With r²SCAN, we obtain for 15R-zinc monosulfide (ε = +1.5% along [0001], all other strain components zero) an electron effective mass of 0.19 electron masses. In experiments on unstrained ZnS (phase not stated), the electron mass is 0.27 m_e (300 K, zincblende and wurtzite not distinguished). Calculations on VNiBi in P63/mmc with r²SCAN (remark: not the ground state) yield a density of states within about 0.4 eV of the Fermi level of 0.806 states/eV per atom, a spin polarisation near the Fermi level of 37.65 % and a largest spin moment on one atom of 2.697 μB. With vdW-DF-cx, we obtain for TiWRu3Co2Ni in I212121 a calculated band gap of 0.00 eV. Calculations on CsKTi2O12I2 in C2 ((001)-plane biaxial strain: +1.6%) with PBEsol yield an energy relative to the unstrained cell of 1.491 meV/atom and a mean in-plane stress, positive in tension of 0.996 GPa. With PBEsol, we obtain for Co2ZrSi2 in I4/mmm a formation energy of -0.89 eV per atom. Calculations on HgPtF6 in R-3 with HSE06 yield an onset of strong absorption (10 per μm) of 4.315 eV, a reflectance at 589 nm of 7.847 %, a refractive index at 589 nm of 1.778, an extinction coefficient at 589 nm of 0.000, a refractive index at 193 nm of 2.218 and an extinction coefficient at 193 nm of 0.615. Calculations on chalcopyrite cadmium tin diarsenide ((110)-plane biaxial strain: +1.5%) with r²SCAN yield a volume of 28.9 Å³ per atom. With r²SCAN, we obtain for Ge2Sn2S3Te in Cm (remark: doubtful: it includes the strain energy of another functional's geometry) a formation energy of -0.20 eV per atom. Calculations on A15 V3Ge in Pm-3n (under +1.8% shear between [110] and [001]) with HSE06 yield a calculated band gap of 0.00 eV. Experimentally, unstrained V3Ge (Pm-3n) has a band gap of 0 eV (a metal, no gap). With AM05, we obtain for Ru5Co3 in Im-3m a volume of 12.3 Å³ per atom. With MACE-MPA-0 (machine-learned potential), we obtain for PdNi2 in P-3m1 a volume of 12.6 Å³ per atom. Calculations on MgCd4STe4 in I-4m2 with SevenNet-l3i5 (machine-learned potential) yield a lowest optical phonon at the zone centre (negative if imaginary) of 27.91 cm⁻¹.